Simulation summary

crystal & symmetry & case & functional & result & measured \\
\hline
Ni8AlGe2 & Immm & - & r2SCAN meta-GGA & electric field gradient (EFG) V$_{zz}$ at aluminum nuclei 0.38 ×10²¹ V/m²; asymmetry parameter of the electric field gradient at Al 0.70; absolute value of the nuclear quadrupole coupling constant of aluminum 1.36 MHz; highest pure quadrupole resonance frequency of aluminum 0.377 MHz; electric field gradient (EFG) V$_{zz}$ at germanium nuclei 1.97 ×10²¹ V/m²; asymmetry parameter of the electric field gradient at Ge 0.88 & - \\
BaCs$_2$I$_2$Cl$_2$ & #139 & - & r2SCAN shifted to the HSE06 gap+SOC & direct absorption onset at α = 1 μm⁻¹ 4.76 eV; computed optical absorption onset relative to E$_g$ 0.07 eV; direct absorption onset at α = 10 μm⁻¹ 5.34 eV; absorption coefficient at 589 nm from direct transitions 0.00 per μm; theoretical maximum power conversion efficiency of a 0.5 μm thick solar cell from direct absorption 0.0 % & - \\
HgCuTl$_2$Br$_6$ & #12 & - & r2SCAN+rVV10 & m$_e$* 6.90 m₀ & - \\
MnCdRb$_2$F$_6$ & #225 & - & HSE06 hybrid DFT & computed E$_g$^dir 3.82 eV & - \\
NbPF$_{10}$ & #2 & - & r2SCAN+SOC & spin splitting ΔE$_{VB}$ 0.00 meV; valence-band spin-splitting coefficient α 0.00 eV Å; energy separation of the spin-split conduction bands 0.00 meV; k-linear conduction-band spin-splitting coefficient 0.00 eV Å & - \\
Y$_2$BaO$_4$ & #63 & - & r2SCAN meta-GGA & stiffness coefficient c$_{44}$ 74.5 GPa; stiffness coefficient c$_{55}$ 38.9 GPa; stiffness coefficient c$_{66}$ 56.0 GPa & - \\
Al$_2$MgB$_6$ & #191 & - & r2SCAN meta-GGA & stiffness coefficient c$_{11}$ 584 GPa; stiffness coefficient c$_{12}$ 91.2 GPa; stiffness coefficient c$_{13}$ -25.0 GPa; stiffness coefficient c$_{33}$ 465 GPa; stiffness coefficient c$_{44}$ 56.8 GPa & - \\
SnS$_2$O$_8$ & #14 & 119Sn Mössbauer parameters & r2SCAN meta-GGA & ⟨δ⟩ relative to CaSnO$_3$ or SnO$_2$ -0.19 mm/s & - \\
Mo$_4$P$_3$ & #62 & - & r2SCAN meta-GGA & average volume of molybdenum atoms by Bader partitioning 13.7 Å3; average volume of phosphorus atoms by Bader partitioning 15.2 Å3 & - \\
Tutton salt Cs$_2$Cu(SO$_4$)$_2$·6H$_2$O & - & - & r2SCAN meta-GGA & atomic volume 11.7 A^3/atom & volume = 11.78 Å³/atom (293 K, diffraction) \\
SnZn$_2$Pd$_4$Mg & #123 & - & r2SCAN meta-GGA & ρλ figure of merit along the worst transport axis 11.5 ×10⁻¹⁶ Ω m² & - \\
Ni$_{12}$Cr$_3$Ti & #123 & - & r2SCAN meta-GGA & electric field gradient (EFG) V$_{zz}$ at titanium nuclei -0.10 ×10²¹ V/m²; asymmetry parameter of the electric field gradient at Ti 0.00; absolute value of the nuclear quadrupole coupling constant of titanium 0.618 MHz; highest pure quadrupole resonance frequency of titanium 0.133 MHz & - \\